Calculated properties

NaLiC12 in P-6m2 / r²SCAN / incompressibility 149 GPa
InAlO2 in Fd-3m / r²SCAN / incompressibility 106 GPa
Ni2WTe2 in Pnma / r²SCAN / incompressibility 37 GPa
Re6OsPt in P-6m2 / r²SCAN / incompressibility 381 GPa
BaLa2Mn4As4O2 in I4/mmm / r²SCAN / incompressibility 63 GPa
Th2S3-type Ti2O3 in Pnma / r²SCAN+U / incompressibility 193 GPa; vs experiment: bulk modulus = 296 GPa (powder, synchrotron X-ray diffraction in a diamond anvil cell)
Sc3BiN in Pm-3m / GGA-PBEsol / incompressibility 109 GPa
KFeO2 in Pna21 / r²SCAN+U / incompressibility 57 GPa
Co21Ge2B6 in Fm-3m / r²SCAN / incompressibility 235 GPa
HfAl3 in I4/mmm / r²SCAN / incompressibility 114 GPa
HgZnSnTe4 in I-4 / r²SCAN+rVV10 / incompressibility 29 GPa
ScGaN2 in Pna21 / r²SCAN / incompressibility 164 GPa
TlAg3S2 in P-3m1 / r²SCAN / incompressibility 18 GPa
SrCaGa4 in P6/mmm / r²SCAN / incompressibility 50 GPa
NbGe2 in Pnma / r²SCAN / incompressibility 144 GPa
TcMn3B4 in Cmc21 / r²SCAN / incompressibility 241 GPa
Ca2Mg(CO3)3 in P212121 / r²SCAN / incompressibility 62 GPa
Rb3Cu5Se5 in P4/nmm / r²SCAN+rVV10 / incompressibility 34 GPa
LuS2 in P-1 / r²SCAN / incompressibility 55 GPa
Sr2AgCu2V3O12 in I41/a / r²SCAN+U / incompressibility 98 GPa
La7Po8 in Fm-3m / r²SCAN+rVV10 / incompressibility 46 GPa
NaAuS in Ccc2 / GGA-PBEsol / incompressibility 30 GPa
CdZn3Se4 in C2 / r²SCAN+rVV10 / incompressibility 64 GPa
Gd2CoOsB4 in P21/m / r²SCAN / incompressibility 170 GPa
AlW3O8 in P-1 / r²SCAN+U / incompressibility 224 GPa
BeCdSi2P4 in I-4 / r²SCAN / incompressibility 90 GPa
BaPd2P2 in I4/mmm / r²SCAN / incompressibility 102 GPa
cobaltite (CoAsS) / r²SCAN+rVV10 / incompressibility 149 GPa
InAl3Te6 in Pm / r²SCAN / incompressibility 24 GPa
BeB2ON2 in Cmc21 / r²SCAN / incompressibility 312 GPa
Mg2B2O in R-3m / DFT-LDA / incompressibility 161 GPa
V12Co2GaSi in Fm-3 / r²SCAN / incompressibility 203 GPa